PET-MAD-S 1.6 (machine-learned potential) predicts that trigonal InLiSb (P-3m1) (remark: without LO-TO splitting) has a highest phonon wavenumber at q = 0 (without LO–TO splitting) of 299 cm⁻¹. rMS-RPBEl gives orthorhombic Mg₂BaO₃ (Immm) (at 8 gigapascals) a computed lowest direct band-gap energy E_dir of 3.858 eV. HSE predicts that hexagonal CuAgSr₂As₂ (P-6m2) (remark: without LO-TO splitting) has a highest phonon wavenumber at q = 0 (without LO–TO splitting) of 203 cm⁻¹. GGA-PBEsol predicts that monoclinic Y₂SrF₈ (C2/m) (-1.5% axial strain in the [001] direction) has an E_strain of 1.270 meV atom⁻¹ and a uniaxial normal stress (compression negative) of -2.097 GPa. HSE06+D3 predicts that CaOBr (C2/m) has a unit cell dimension a of 6.342 Å, a unit cell dimension b of 4.437 Å, a lattice constant c of 9.470 Å, a crystallographic density Dx of 3.417 g/cm3, an average nearest-neighbour interatomic distance of 2.245 Å and a lattice angle β of the conventional cell of 97.31 °. HSE predicts that SrTiN2 (P4/nmm) has a computed band-gap energy of 1.9 eV. Experiment gives SrTiN2 (P4/nmm) a band gap of 1.63 eV (polycrystal, optical absorption edge). r2SCAN+SOC gives trigonal ThNa₂P₂ (P-3m1) (remark: doubtful) a hole eff. mass (directional harmonic avg.) of 0.629 m_e. MS2 gives SiGe (P63/mmc) a volume of 18 A^3/atom. LDA predicts that HfSeTe (P3m1) (+2% biaxial strain in the (0001) plane) has a volume of 26 A^3/atom. DD-RSH-CAM gives orthorhombic Al₅InSb₆ (C222) a computed band-gap energy of 1.6 eV. GFN1-xTB (tight binding) gives orthorhombic ordered Sn₀.₂₅Si₀.₂₅Ge₀.₅ (Fmm2) (+1.5% equibiaxial strain in (010)) an E_strain of 2.966 meV atom⁻¹ and a mean in-plane stress (negative in compression) of 1.114 GPa. r2SCAN+D3(BJ)-ATM gives tetragonal ordered Sr₀.₅Ca₀.₅SnN₂ (P4mm) (remark: doubtful) a hole eff. mass (directional harmonic avg.) of 0.770 m_e. r²SCAN predicts that rhombohedral In₇P₂As₃Sb₂ (R3m) ([1-100] axis strained by -2.25%, remaining dimensions unchanged) has a softest optical mode frequency at q = 0 (negative if unstable) of 22.82 cm⁻¹. r2SCAN+SOC gives trigonal Al₂Pt₂Rh (P-3m1) a volume of 15 A^3/atom. HSE gives trigonal magnesium orthosilicate (P-3m1) (+1% equibiaxial strain in (0001)) a computed lowest direct band-gap energy E_dir of 6.567 eV. Measurements on unstrained Mg2SiO4 (forsterite, Pnma) find a band gap of 7.8 eV. HSE12 gives tetragonal Ca₂LiNTe (P4/mmm) a computed band-gap energy of 1.6 eV.